r2SCAN gives Ag2FePbS4 [Fmm2] a calculated E_g of 0.00 eV.
r2SCAN gives Cd3ZnSe4 [R3m] (using the Cd3ZnS4 cell parameters) a calculated E_g of 1.37 eV.
TASK predicts that wurtzite BeO [P63mc] (-0.75% uniaxial strain along [0001]) has a calculated E_g of 9.94 eV. Measurements on unstrained BeO (P63mc) find a band gap of 10.5 eV.
HSE06+D3(BJ) predicts that LaMnAs [P4/nmm] has a calculated E_g of 0.00 eV.
HSE06 predicts that zinc germanate [I-42m] has a calculated E_g of 3.97 eV. In experiments on Zn2GeO4 (R-3), the band gap is 4.68 eV.
HSE06 predicts that Cd5S3Se2 [Immm] (remark: doubtful) has a calculated E_g of 0.66 eV.
LDA predicts that Ti2Co2NiAl [P2/m] has a calculated E_g of 0.00 eV.
r2SCAN gives InGaS2 [C2/c] a calculated E_g of 0.89 eV.
TPSS predicts that scandium phosphate [P2/c] has a calculated E_g of 3.58 eV. When ScPO4 (I41/amd) is measured, the optical gap is 7.0 eV (single crystal, excitonic).
DD-RSH-CAM+SOC predicts that Ba3P6N8O6 [P-3] has a calculated E_g of 7.49 eV.
HSE06 predicts that MgLaCuGa [F-43m] has a calculated E_g of 0.00 eV.
HSE06 predicts that Hf2Pt2S2Te5Se [Cm] (remark: doubtful: it relaxed to a cell whose proportions differ from the given one's by over 8%) has a calculated E_g of 0.21 eV.